{"compound": "A-type Y2O3", "space_group": "P-3m1", "system": "+2.4% biaxial strain in the (0001) plane, other dimensions held", "method": "GLLB-SC", "calculated smallest direct gap [eV]": 7.381, "experimental value": "unstrained Y2O3 (Ia-3): band gap 5.6 eV (approximate)"}
{"compound": "RbKTe", "space_group": "P4/nmm", "method": "LDA", "calculated smallest direct gap [eV]": 1.550}
{"compound": "dilithium peroxide", "space_group": "P4₂/mnm, no. 136", "system": "under uniaxial strain of +1.6% in the [100] direction, other dimensions fixed", "method": "DD-RSH-CAM", "calculated smallest direct gap [eV]": 9.357, "experimental value": "unstrained LiO (P63/mmc): optical gap 3.0 eV (powder, 295 K, UV/Vis diffuse reflectance)"}
{"compound": "CaZrSn₂O₇", "space_group": "C2, no. 5", "system": "lattice fixed to that of CaZrTi₂O₇", "method": "HSE06", "calculated smallest direct gap [eV]": 4.764}
{"compound": "Al5Bi2AsSb2", "space_group": "R3m", "method": "optB88-vdW", "remark": "doubtful: the gap is so narrow that the bands may be crossed or inverted", "calculated smallest direct gap [eV]": 0.043}
{"compound": "Na2PtSe2", "space_group": "Cmc21", "system": "+2.4% uniaxial strain along [010], other dimensions held", "method": "HSE06", "calculated smallest direct gap [eV]": 2.438, "energy relative to the unstrained cell [meV/atom]": 1.785, "uniaxial stress, positive in tension [GPa]": 1.013}
{"compound": "ordered AlAs₀.₅Sb₀.₅", "space_group": "P-4m2, no. 115", "system": "+2.4% biaxial strain in (001), no Poisson relaxation", "method": "r2SCANh", "calculated smallest direct gap [eV]": 1.472, "energy relative to the unstrained cell [meV/atom]": 12.99, "mean in-plane stress, positive in tension [GPa]": 3.273}
{"compound": "CsKLi2ZrSe4", "space_group": "P2", "method": "GLLB-SC", "calculated smallest direct gap [eV]": 4.289}